Simulation summary

ordered InSbS1.5TeSe0.5, 2D sheet
functional: DFT-PBE
remark: doubtful
ionization potential (IP): 4.99 eV

SnSi5C6 (P3m1), -1.2% isotropic strain within the (10-10) plane
functional: HSE03
calculated smallest valence-to-conduction band gap at the same k-point: 3.120 eV

ordered PtReSe3.5Te0.5 (Pm)
functional: PBE+D3(BJ)
V/N: 20.5 Å³ per atom

NbMnN (I41md), ε_biax = +2% in the (001) plane, all other strains zero
functional: DFT-PBEsol
N(E) within ~0.2 eV of E_F: 0.639 states/eV per atom
maximum site-projected spin moment: 2.207 Bohr magnetons
strain energy per atom: 15.38 meV/atom
direction-averaged in-plane stress σ_ip (positive for tension): 10.37 GPa

K2VPO6 (Fm-3m), at a pressure of 9 GPa
functional: CHGNet 0.3.0 (machine-learned potential)
V/N: 9.9 Å³ per atom
experiment: K2VPO6 (P21/c) at ambient pressure: volume = 16.20 Å³/atom (296 K, diffraction)

TaWMo2N4 (Pmm2)
functional: DFT-r2SCAN
heat of formation: -0.59 eV/atom

Nb2Ru3 (R-3m)
functional: PET-OMat-S (machine-learned potential)
heat of formation: 0.13 eV/atom

Ga2Al2N3As (Cm), +3% biaxial strain in the (010) plane
functional: DFT (LDA)
longest center-to-vertex distance in the Al coordination polyhedron: 2.170 Å
relative change in the (010) interplanar spacing: -2.441 %